First-principles data

HSE06 hybrid DFT gives a neutral vacancy on the S sublattice (V<sub>S</sub>) (site 2 of 3) in ZnBa<sub>2</sub>S<sub>3</sub> in Pnma (supercell of 48 atoms) a calculated widest gap near the Fermi level of 1.450 eV and a calculated gap between filled and empty levels of 0.634 eV. Measurements on undoped ZnBa2S3 (Pnma) find a band gap of 3.18 eV (powder, optical absorption spectrum).

r2SCAN meta-GGA predicts that the (100) face of AgScSe<sub>2</sub> in P2<sub>1</sub>2<sub>1</sub>2<sub>1</sub> (7.9 Å thick) has an electron affinity of 3.97 eV.